{"compound": "HfZr3O8", "space_group": "P2", "method": "PBE", "mean atomic volume [A^3/atom]": 12.7}
{"compound": "GaIn2BN4", "space_group": "Cm", "method": "PBE", "mean atomic volume [A^3/atom]": 12.4}
{"compound": "Ta3AlC2", "space_group": "P63/mmc", "system": "+1.5% biaxial strain in the (10-10) plane", "experiment": "unstrained Ta3AlC2 (P63/mmc): volume = 13.18 Å³/atom (293 K, diffraction)", "method": "SevenNet-0 (machine-learned potential)", "mean atomic volume [A^3/atom]": 13.6}
{"compound": "Al2CS", "space_group": "R3m", "system": "-2% biaxial strain in the (0001) plane", "method": "MACE-MPA-0+D3(BJ) (machine-learned potential)", "mean atomic volume [A^3/atom]": 14.7}